First-principles data

We ran MACE-MPA-0 (machine-learned potential) on the (001) surface of PdGeBi in C2/m (15.0 Å film) and found that its specific surface energy is 0.5 J/m2.
We ran HSE06 on a neutral vacancy on the Ir sublattice (14-fold site) in Sc2Ir5P2 in No. 123 (36-atom cell) and found that its density of states within about 0.4 eV of the Fermi energy is 0.240 states/eV per atom.
We ran HSE06 on MgCdTeSe in Cc and found that its calculated energy gap is 2.3 eV.
We ran HSE06 on a (110)-oriented TiVRuSn surface in No. 216 (4.4 Å film) and found that its total magnetic moment per atom is 0.8 μ_B/atom.
We ran SCAN+rVV10 on La replacing Ba (site 2 of 2) in Ba3ScNb2O9 in No. 164 (1 in 6) and found that its density of states within about 0.4 eV of the Fermi energy is 0.252 states/eV per atom.
We ran rVV10 on a nanosheet of Fe2Ga2S5 in No. 164 (1 layer) (remark: not the ground state) and found that its total magnetic moment per atom is 0.8 μ_B/atom.
We ran optPBE-vdW on Ta3Ni in No. 223 and found that its density of states within about 0.4 eV of the Fermi energy is 1.048 states/eV per atom.
When a neutral interstitial H atom in ordered CdSe0.5Te0.5 in No. 156 (36-atom cell) is calculated with PBEsol, the calculated widest gap in the density of states around EF is 0.212 eV and the calculated energy gap between occupied and unoccupied states is 0.000 eV.
We ran r²SCAN-L on SrMnCr2O8 in P-3 (remark: not the ground state) and found that its largest atomic spin magnetic moment is 4.192 Bohr magnetons.
We ran TASK on a neutral Ca-on-Sc antisite in CaScPt2Al in I-4m2 (45-atom cell) and found that its density of states within about 0.4 eV of the Fermi energy is 0.469 states/eV per atom.
We ran r2SCAN on Sn replacing Al (site 4 of 5) in InAl5As4Sb2 in No. 156 (1 in 20) (remark: doubtful: the moment doesn't fit the electron count, so bands are partly filled on this k-mesh) and found that its calculated energy gap between occupied and unoccupied states is 0.000 eV.
When N substituting for O in SrRu2O6 in P-31m (1 in 18) is calculated with PBEsol, the substitution energy E_sub is 2.8 eV.
When a (110)-oriented SrMg3La2 surface in No. 123 (11.3 Å film) is calculated with HSE06, the calculated energy gap is 0.0 eV.
We ran rev-vdW-DF2 on vanadium replacing W (next to 6 Te) in ordered W0.5Mo0.5Se0.5Te1.5 in No. 187 (1 in 6) and found that its a is 3.478 Å, its lattice constant c is 27.57 Å, its average distance from the impurity site to the 6 nearest atoms is 2.684 Å and its relative change in volume per atom is -0.263 %.
We ran PBEsol on SmTl3 in No. 221 and found that its average volume per atom is 27 Å3/atom. As measured, it has a volume of 26.16 Å³/atom (diffraction).
When TiNbCN in No. 187 is calculated with r2SCAN, the formation energy is -1.2 eV/atom.
When a thin (100)-oriented layer of MnAu3 (about 8 Å thick) is calculated with HSE12s (remark: doubtful), the density of states within about 0.2 eV of the Fermi energy is 0.321 states/eV per atom.
When HfTi2C3 in No. 139 is calculated with MACE-MPA-0 (machine-learned potential), the compression modulus is 244 GPa.
When LaCoIr in No. 74 is calculated with r2SCAN, the average volume per atom is 17 Å3/atom.
We ran r2SCAN on the (100) surface of Fe2TlSe2 in I4/mmm (7.2 Å film) and found that its density of states within about 0.2 eV of the Fermi energy is 0.310 states/eV per atom, its spin polarisation in the vicinity of the Fermi level is -52.04 % and its largest atomic spin magnetic moment is 3.181 Bohr magnetons.
We ran HISS on a (0001)-oriented tysonite-type bismuth fluoride surface (7.2 Å film) and found that its calculated smallest direct gap is 6.914 eV.
When N replacing O (site 2 of 5) in silicon dioxide (SiO2) in No. 36 (1 in 16) is calculated with PBEsol, the total spin moment ms of the cell is 1 Bohr magnetons and the largest atomic spin magnetic moment is 0.559 Bohr magnetons.
When a (11-20)-oriented CaScCu2Ge2 surface in No. 164 (8.4 Å film) is calculated with HSE03, the vacuum work function is 4.0 eV.
We ran HSE06 on the (010) surface of Rb2Cd2OSe2 in C2/m (10.6 Å film) and found that its ⟨dNN⟩ is 2.458 Å, its film thickness (nucleus to nucleus) is 9.149 Å and its minimum distance between any two atoms is 2.033 Å.
We ran r2SCAN on a neutral vacancy on the Ge sublattice in La2InGe in No. 38 (28-atom cell) and found that its maximum change in position of a host atom is 0.157 Å.
We ran PBEsol on NbMo3N4 in P3m1 and found that its elastic constant C33 is 789.4 GPa, its elastic constant C44 is 243.8 GPa and its Hill-averaged Poisson ratio is 0.242.
When Ag replacing Pd in PdCuZn2 in No. 123 (1 in 8) is calculated with BEEF-vdW, the density of states within about 0.4 eV of the Fermi energy is 0.323 states/eV per atom.
We ran TM on RhPd in No. 164 and found that its density of states within about 0.2 eV of the Fermi energy is 1.934 states/eV per atom and its average vF is 2.629 10⁵ m/s.
We ran PBEsol on a (001)-oriented TaW2Mo8 surface in No. 12 (17.8 Å film) and found that its density of states within about 0.2 eV of the Fermi energy is 0.653 states/eV per atom.
When S replacing O (site 1 of 3) in ScAg3As2O8 in No. 12 (1 in 16) is calculated with r²SCAN+rVV10, the substitution energy E_sub is 2.8 eV.
We ran HSE06 on the (11-20) surface of rubidium hexafluorobismuthate (RbBiF6) in No. 148 (7.8 Å film) and found that its ionization potential is 11.5 eV.
We ran LDA+SOC on Cd replacing In in UNi4In in No. 216 (1 in 4) and found that its largest atomic spin magnetic moment is 0.031 Bohr magnetons.